Ti3Cu2Al4 [C2/m], (001) surface, 20.3 Å film
functional: optB88-vdW
mean density of states in a window of roughly ±0.2 eV centred on E$_F$: 0.623 states/eV per atom

palladium bismuth oxide (Pd$_6$BiO$_8$) [Fm$\bar{3}$m], neutral bismuth-on-palladium antisite defect, periodic cell with 30 atoms
functional: r2SCAN
avg. 1NN radial relaxation around the defect (+ outward, − inward): 0.004 angstrom
largest atomic shift in the host crystal: 0.056 angstrom

Mg3HgZn4Te8 [P3m1], Cu substituting for Zn (site 1 of 4), 1 in 12
functional: PBEsol
energy of substitution: 1.26 eV

Zn4Te3Se [R-3m]
functional: LDA
calculated band gap: 0.67 eV

BeHg2S3 [Cmc21]
functional: PET-OMat-S (machine-learned potential)
Debye characteristic temperature from elastic data: 235.0 K

Hf2RhNiCu2Al2 [P-4m2], neutral Hf-on-Ni antisite, 32-atom cell
functional: r2SCAN
avg. 1NN radial relaxation around the defect (+ outward, − inward): 0.117 angstrom
largest atomic shift in the host crystal: 0.143 angstrom

YScO3 [Pnma], Re substituting for Sc, 1 in 8
functional: r2SCAN
remark: doubtful: two programs disagree under PBEsol
largest local magnetic moment (spin contribution): 1.197 μ_B

Mg2Y3Au2AgIn [Amm2], (110) surface, 3.8 Å film
functional: optPBE-vdW
mean density of states in a window of roughly ±0.2 eV centred on E$_F$: 1.129 states/eV per atom

TaNbNi intermetallic [Fddd], (010) surface plane, 4.2 Å thick
functional: PBEsol
specific surface energy: 2.75 J/m2

CdMgZn3O5 [P1]
functional: Hartree-Fock
median of the energy distribution of optical transitions: 19.59 eV

LuScO3 [P63/mmc], (11-20) surface, 7.0 Å film
functional: HSE06
mean nearest-neighbor separation: 2.042 angstrom
separation of the film's two opposite outermost atomic planes: 5.349 angstrom
minimum distance between any two atoms: 1.918 angstrom

Bi4Si3O12 [I-43d], Re substituting for Si, 1 in 6
functional: PBEsol
calculated largest E$_g$ near the Fermi energy: 1.982 eV
calculated HOMO-LUMO energy gap ΔE$_{HL}$: 0.268 eV
experimental value: undoped Bi4Si3O12 (I-43d): optical gap 4.35 eV (single crystal, transmission cut-off wavelength)

TiPt$_8$ intermetallic [I4/mmm], (100) surface plane, 8.3 Å thick
functional: HSE06
remark: doubtful: it includes the strain energy of another functional's geometry
specific surface energy: 2.31 J/m2

Co$_3$Ni intermetallic [Pmmn]
functional: MACE-MPA-0 (machine-learned potential)
bulk modulus B$_0$: 213 GPa

TaS$_2$H [R3m], neutral tantalum vacancy, supercell size: 28 atoms, reference: pure elements
functional: r2SCAN+D3(BJ)
E$_{form}$: 10.26 eV

CsICl$_6$ [R$\bar{3}$m], neutral iodine vacancy, periodic cell with 32 atoms
functional: DD-RSH-CAM
remark: doubtful: the cell's symmetry or starting geometry may have kept it from a lower structure
calculated largest E$_g$ near the Fermi energy: 1.677 eV
calculated HOMO-LUMO energy gap ΔE$_{HL}$: 1.677 eV
net spin magnetisation per cell: 5 μ_B
largest local magnetic moment (spin contribution): 0.676 μ_B

NaPS$_3$ [P2$_1$/m]
functional: PBE0
calculated largest E$_g$ near the Fermi energy: 3.961 eV
calculated HOMO-LUMO energy gap ΔE$_{HL}$: 3.961 eV

silver indium gallium telluride (Ag$_2$InGaTe$_4$) [I$\bar{4}$2m], (100) surface plane, 12.5 Å thick
functional: WC
EA: 3.90 eV

hafnium platinum silicide (HfPtSi) [Pnma], antimony atom occupying a silicon lattice site, site fraction 1/8
functional: r2SCAN
unit cell dimension a: 6.615 angstrom
unit cell dimension b: 3.934 angstrom
c: 7.588 angstrom
average bond length at the dopant site (9 nearest neighbors): 2.787 angstrom
ΔV/V (per-atom volumes): 2.840 %

iridium palladium germanide (IrPdGe) [P4/nmm], (100) surface plane, 5.8 Å thick
functional: PBEsol
specific surface energy: 1.67 J/m2

BiVO4 [Pbcn], (010) surface, 5.9 Å film
functional: HISS
remark: doubtful: it includes the strain energy of another functional's geometry
specific surface energy: 0.22 J/m2

Hf2MoSi2 [P4/mbm], (100) surface, 13.2 Å film
functional: OFR2
WF: 4.07 eV

PbBrI [R-3m], neutral Cu interstitial, 24-atom cell, from the pure elements
functional: MACE-MPA-0+D3(BJ) (machine-learned potential)
remark: doubtful
E$_{form}$: 1.07 eV

La$_2$Pt$_4$Zn$_3$Al intermetallic [P$\bar{4}$m2], neutral lanthanum-on-platinum antisite defect (site 2 of 3), supercell size: 30 atoms, reference: pure elements
functional: r2SCAN-L
remark: doubtful: it includes the strain energy of another functional's geometry
E$_{form}$: 2.37 eV

diplatinum silicide [P31m], rhenium atom occupying a platinum lattice site (4-fold site), site fraction 1/18
functional: MS-PBEl
energy of substitution: 2.19 eV

RhZn$_2$Ga intermetallic [P6$_3$/mmc], (0001) surface plane, 4.0 Å thick
functional: HSE06
remark: doubtful
mean density of states in a window of roughly ±0.2 eV centred on E$_F$: 0.470 states/eV per atom

tantalum vanadium carbide (Ta$_7$VC$_8$) [P$\bar{1}$], neutral carbon vacancy (site 3 of 4), periodic cell with 32 atoms
functional: PBEsol
mean density of states in a window of roughly ±0.4 eV centred on E$_F$: 0.360 states/eV per atom

(001)-oriented ordered Sc$_{0.75}$Al$_{0.25}$N surface [Pmmn], 12.3 Å thick
functional: vdW-DF-C09
EA: 2.54 eV

CaCr2Se4 [P2/m], V substituting for Cr (site 2 of 2), 1 in 8
functional: PBEsol
net spin magnetisation per cell: 23 μ_B
largest local magnetic moment (spin contribution): 2.942 μ_B

Y5Co2Si [Fmmm], Cu substituting for Co (site 1 of 2), 1 in 8
functional: r2SCAN
energy of substitution: -0.37 eV

ordered Sr$_{0.25}$Ca$_{0.75}$Cu [P3m1], palladium atom occupying a copper lattice site (site 2 of 4), site fraction 1/16
functional: r2SCAN+rVV10
remark: doubtful: it includes the strain energy of another functional's geometry
energy of substitution: -1.03 eV

tantalum niobium molybdenum carbide (Ta$_4$NbMo$_2$C$_7$) [Cm], tungsten atom occupying a molybdenum lattice site (site 1 of 2), site fraction 1/6
functional: PBEsol+DMFT
largest long-lived d-shell local moment in the paramagnetic state: 0.140 μ_B
largest unscreened (instantaneous) d-shell local moment: 1.736 μ_B